Calculated properties

| crystal | symmetry | case | lab value | functional | remark | result |
|---|---|---|---|---|---|---|
| Al2Ga2P3As | Cm | - | - | GGA-PBEsol | - | volume 20.9 Å³ per atom |
| HfO2 | P42/nmc | (100) surface, 5.3 Å film | - | GGA-PBE | doubtful: it includes the strain energy of another functional's geometry | γ_surf 1.65 J/m^2 |
| In3NAs2 | Imm2 | (100) surface, 4.0 Å film | - | PET-OMAD-S (machine-learned potential) | - | γ_surf 0.48 J/m^2 |
| ordered Ge₀.₅Si₀.₅O₂ | C222₁ | vanadium at the germanium position, on 1 of 4 sublattice sites | - | GGA-PBEsol | - | total spin magnetic moment of the cell 0.999 μB |
| 4H-germanium | P6₃/mmc | - | Ge (Fd-3m): volume = 22.63 Å³/atom (298 K, diffraction) | r2SCAN meta-GGA | - | volume 22.9 Å³ per atom |
| D019 WCo₃ | P6₃/mmc | (0001) slab, 8.2 Å thick film | - | r2SCAN meta-GGA | - | magnetization M 0.49 μ_B/atom |
| tetragonal tungsten silicide | I4/mmm | neutral silicon-on-tungsten antisite defect (SiW), 27-atom supercell | - | GGA-PBEsol | - | mean radial displacement of the defect's first coordination shell (positive outward) 0.028 angstrom; largest displacement of a host atom 0.043 angstrom |
| SrCaPbSnO₆ | Cm | - | - | GGA-PBE | - | crystal density 6.416 g/cc; mean nearest-neighbor separation 2.169 angstrom; a-axis lattice constant 10.09 angstrom; cell parameter along the b axis 5.877 angstrom; c-axis lattice parameter 5.853 angstrom; conventional unit-cell parameter β 124.9 deg |
| Co₃Cu | C2/m | - | - | EAM (force field) | - | volume 11.3 Å³ per atom |
| 15R-zinc monosulfide | R3m | (112̄0) slab, 3.8 Å thick film | - | GGA-PBE | - | γ_surf 0.30 J/m^2 |
| W2CSi | P-6m2 | (11-20) surface, 5.9 Å film | - | r2SCAN meta-GGA | - | vacuum work function 4.35 eV |
| NbSeTe | P3̄m1 | two-dimensional crystal, thickness of 3 layers | - | rev-vdW-DF2 | - | electronic DOS in a window of about ±0.2 eV centered on the Fermi energy 0.989 states/eV per atom |
| fluorite-type CoSi2 | Fm-3m | (110) surface, 15.0 Å film | - | PET-OMat-S (machine-learned potential) | - | γ_surf 1.63 J/m^2 |
| cubic strontium difluoride | - | (110) slab, 8.0 Å thick film | - | DFT-LDA | - | calculated band gap E_g 5.76 eV |
| LaPd₂P₂ | Fmmm | - | - | LAK | - | electronic DOS in a window of about ±0.4 eV centered on the Fermi energy 0.290 states/eV per atom |
| HfTi2N3 | I4/mmm | - | - | AM05 | - | electronic DOS in a window of about ±0.2 eV centered on the Fermi energy 0.354 states/eV per atom |
| lanthanum yttriate | P2₁/m | (010) slab, 5.6 Å thick film | - | r2SCAN meta-GGA | doubtful: it includes the strain energy of another functional's geometry | γ_surf 1.33 J/m^2 |
| collapsed tetragonal calcium iron arsenide | - | neutral calcium vacancy (VCa), 25-atom supercell | - | GGA-PBEsol | - | mean radial displacement of the defect's first coordination shell (positive outward) 0.003 angstrom; largest displacement of a host atom 0.044 angstrom |
| ordered Sr₀.₂₅Ca₀.₇₅ | Pm3̄m | - | - | GGA-PBE | - | volume 45.2 Å³ per atom |
| molybdic anhydride | - | phosphorus at the oxygen position (PO) (site 1 of 3) in a sheet, 8.33% P doping | - | GGA-PBEsol | - | thickness between the outermost atoms 6.713 angstrom; average distance from the dopant site to its nearest neighbor 2.218 angstrom; per-atom area change ΔA/A_0 0.723 % |
| ordered Sn₀.₅Ge₀.₅Se₀.₅S₀.₂₅Te₀.₂₅ | Pm | - | - | B3PW91 | doubtful: it includes the strain energy of another functional's geometry | mixing enthalpy with respect to Pm Sn₂Ge₂Se₃Te and Pm Sn₂Ge₂S₃Te 5.608 meV per atom |
| ordered V₂Mo₀.₅W₀.₅O₈ | C2 | - | - | LAK | - | hole effective mass (harmonic mean over directions) 1.927 m0; mixing enthalpy with respect to Cmm2 V₂WO₈ and Cmm2 V₂MoO₈ 1.085 meV per atom |
| Au₃AgIn | P3m1 | - | - | GGA-PBE | - | a-axis lattice constant 4.614 angstrom; c-axis lattice parameter 5.736 angstrom; crystal density 12.78 g/cc; mean nearest-neighbor separation 2.784 angstrom; shortest interatomic distance d_min 2.761 angstrom |
| ordered AlSb₀.₂₅As₀.₅P₀.₂₅ | P4̄2m | - | - | GFN1-xTB (tight binding) | - | volume 22.4 Å³ per atom |